DFT results

Within HSE06+D3, HfMo2O8 (space group P-3m1) is found to have a lowest q = 0 optical phonon frequency ν_opt (minus sign if imaginary) of 44.06 1/cm. TaTi2N3 (space group R32) was studied in PET-OMat-S (machine-learned potential) (remark: without LO-TO splitting), where its highest Γ-point phonon frequency equals 591 1/cm. Within DD-r2SCANH, YInSc2N4 (space group Cmmm, no. 65) is found to have a computed direct band gap of 1.785 eV. Within r2SCAN+rVV10+SOC, AlSnTe3 (space group P-31m) (remark: doubtful) is found to have an electron band mass of 0.11 m0. Within r2SCAN-L, Zn3BeSe2Te2 (space group Pmm2, no. 25) (1.5 GPa) is found to have a computed band gap of 1.79 eV. Within hybrid DFT (HSE06), AlGaN2 (space group Pmc2_1, no. 26) (biaxial ε∥ = -2%, (001) plane) is found to have a computed direct band gap of 4.560 eV, an E(ε) − E(0) of 13.73 meV atom⁻¹ and an average in-plane normal stress (+ tensile, − compressive) of -10.20 GPa. FeMoV2 (space group Fm-3m, no. 225) was studied in DFT (PBEsol) (remark: doubtful), where its average vF equals 2.345 10⁵ m/s. silica (space group P6_322, no. 182) (under uniaxial strain of +2.4% in the [0001] direction, other dimensions fixed) was studied in DFT (PBEsol), where its lowest q = 0 optical phonon frequency ν_opt (minus sign if imaginary) equals 41.17 1/cm. HfTi3C2 (space group Pm) was studied in DFT-LDA, where its V/N equals 13.3 A^3/atom. Within hybrid DFT (HSE06), Ca5Te3SSe (space group Cm) (remark: without LO-TO splitting) is found to have a highest Γ-point phonon frequency of 226 1/cm. AgLiSe (space group P6_3/mmc, no. 194) was studied in PET-MAD-S 1.6 (machine-learned potential) (remark: doubtful: the cell is unstable against strain in DFT), where its elastic constant C11 equals 57.64 GPa, its elastic constant C12 equals 100.7 GPa, its elastic constant C13 equals 28.02 GPa, its elastic constant C33 equals 35.99 GPa and its elastic constant C44 equals 5.37 GPa. AlZr2Sc (space group I-4m2, no. 119) was studied in vdW-DF, where its density of states within about 0.2 eV of the Fermi energy equals 0.795 states/eV per atom and its average vF equals 2.440 10⁵ m/s. Within DFT (r2SCAN), TiGa2MgO6 (space group R3, no. 146) is found to have a lowest q = 0 optical phonon frequency ν_opt (minus sign if imaginary) of 157.8 1/cm. SnTi2S5Se (space group P3m1, no. 156) was studied in HSE12s+SOC, where its computed direct band gap equals 0.528 eV. Within DFT (PBEsol), lanthanum niobate (space group I4_1/amd, no. 141) is found to have a lowest q = 0 optical phonon frequency ν_opt (minus sign if imaginary) of 77.02 1/cm. Within DFT (r2SCAN), inverse perovskite potassium auride oxide is found to have a heat of formation of -0.84 eV per atom. MgAgAl4 (space group C2/m) was studied in hybrid DFT (HSE06), where its V/N equals 17.4 A^3/atom. Within DFT (r2SCAN), CaSrF4 (space group I4_1/amd, no. 141) (remark: without LO-TO splitting) is found to have a highest Γ-point phonon frequency of 376 1/cm. Within SevenNet-l3i5 (machine-learned potential), NbLu3O7 (space group Cmcm, no. 63) is found to have a heat of formation of -3.30 eV per atom. BaSb2O6 (space group Pbam) was studied in DFT (r2SCAN) (remark: without LO-TO splitting), where its highest Γ-point phonon frequency equals 766 1/cm. FeK2GeTe4 (space group I-42m, no. 121) (+1% uniaxial strain parallel to [001]) was studied in WC, where its net magnetic moment μ equals 0.50 μB per atom. iron monoboride (space group Cmcm, no. 63) (under biaxial strain of +2.4% in the (001) plane, other dimensions fixed) was studied in WC, where its density of states within about 0.2 eV of the Fermi energy equals 0.705 states/eV per atom, its average vF equals 3.018 10⁵ m/s, its near-EF spin polarization equals -45.74 % and its largest local magnetic moment (spin contribution) equals 1.677 μB. In the lab, unstrained FeB (Pnma) shows an ordered moment of 1.1 μB (for Fe, 4 K, magnetisation). InScGd2O (space group P4/mmm, no. 123) was studied in SevenNet-l3i5 (machine-learned potential) (remark: not the ground state), where its G_VRH equals 34.51 GPa, its aggregate Young's modulus Y (VRH) equals 91.10 GPa, its elastic constant C11 equals 119.9 GPa, its elastic constant C12 equals 44.75 GPa, its elastic constant C13 equals 73.42 GPa and its elastic constant C33 equals 162.0 GPa. Within r2SCAN+SOC, Sn4Pd3 (space group C2/m, no. 12) is found to have a density of states within about 0.4 eV of the Fermi energy of 0.356 states/eV per atom. Within PET-MAD-S 1.6 (machine-learned potential), Sn2Cu2Ba (space group C2/m, no. 12) is found to have a V/N of 24.6 A^3/atom. Within DFT (PBEsol), LiCdSeI (space group R3m) is found to have a ΘD (elastic) of 156.2 K. Within DFT (PBEsol), double perovskite ScBa2SbO6 (remark: without LO-TO splitting) is found to have a highest Γ-point phonon frequency of 740 1/cm. Mg5SSeTe3 (space group R3m) was studied in BEEF-vdW, where its V/N equals 30.7 A^3/atom. Within DFT (PBEsol), Sc2InAl3N6 (space group P3m1) is found to have an elastic constant C13 of 94.52 GPa, an elastic constant C33 of 495.1 GPa, an elastic constant C44 of 130.7 GPa, a ν (Hill average) of 0.234, a longitudinal sound velocity vl (polycrystalline) of 9.056 km/s and an aggregate shear-wave velocity VS of 5.337 km/s. Within AM05, InSn (space group P4/mmm) is found to have a density of states within about 0.2 eV of the Fermi energy of 0.526 states/eV per atom. Pd5Rh (space group P4/mmm, no. 123) (biaxial ε∥ = -1%, (100) plane) was studied in TM, where its density of states within about 0.2 eV of the Fermi energy equals 1.968 states/eV per atom, its E(ε) − E(0) equals 2.976 meV atom⁻¹ and its average in-plane normal stress (+ tensile, − compressive) equals -3.150 GPa. alpha-boron (biaxial ε∥ = -1.2%, (0001) plane) was studied in hybrid DFT (HSE06), where its computed direct band gap equals 2.242 eV. Experimentally, B (amorphous) has a smallest direct gap of 2.08 eV (298 K, onset of direct absorption, tentative assignment, 0.37 um film, optical absorption).